When Co4Pd3 [I4/mmm] is calculated with DFT-PBEsol, the V/N is 12.3 A^3/atom.
We ran hybrid DFT (HSE06) on Mg3Pd4Ga2 [P-3m1] (+2.4% biaxial strain in the (0001) plane) and found that its V/N is 16.0 A^3/atom.
We ran DFT-PBEsol on B₂GaO₆Sr [R3̄] and found that its V/N is 11.3 A^3/atom.
When Ga₅In₂P₇ [R3m] (+3% strain applied along the [0001] axis) is calculated with PET-OMAD-S (machine-learned potential), the V/N is 22.0 A^3/atom.
When AuBiTe [C2/c] (under biaxial strain of +1.6% in the (001) plane) is calculated with hybrid DFT (HSE06), the V/N is 30.3 A^3/atom.
When TaIrCoZn [F-43m] is calculated with PET-OMat-S (machine-learned potential), the V/N is 14.3 A^3/atom.
When Ga2AlP3 [Cm] (Cm order with 50% unlike pairs) is calculated with DFT-PBEsol, the V/N is 20.2 A^3/atom.
When C₇Ta₄Zr₃ [R3m] (under biaxial strain of -4.5% in the (0001) plane) is calculated with DFT-PBEsol, the V/N is 11.0 A^3/atom.
We ran r2SCAN+D4 on In₂LiZn [R3̄m] and found that its V/N is 20.5 A^3/atom.
We ran MS2 on cubic perovskite strontium metasilicate and found that its V/N is 9.9 A^3/atom. Measurements on SrSiO3 (C2/c) find a volume of 14.87 Å³/atom (293 K, diffraction).
When AgTa₂ [Fmmm] is calculated with vdW-DF-cx, the V/N is 17.3 A^3/atom.
We ran DFT-PBEsol on CaO₆RuSr₂ [I4/m] and found that its V/N is 13.4 A^3/atom.
When As₄HgMgPb₂ [I4̄] (under biaxial strain of +0.5% in the (001) plane) is calculated with DFT-PBEsol, the V/N is 29.5 A^3/atom.
We ran PET-OMat-S (machine-learned potential) on β-dichromium nitride [P3̄1m] (+2% strain applied along the [11̄00] axis) and found that its V/N is 9.7 A^3/atom. In experiments on unstrained Cr2N (P-31m), the volume is 9.97 Å³/atom (diffraction).
When Al₂Co₅Fe [I4/mmm] is calculated with DFT-PBEsol, the V/N is 11.1 A^3/atom.
We ran DFT (r2SCAN) on Mn₅Ni [Pmmm] and found that its V/N is 10.5 A^3/atom.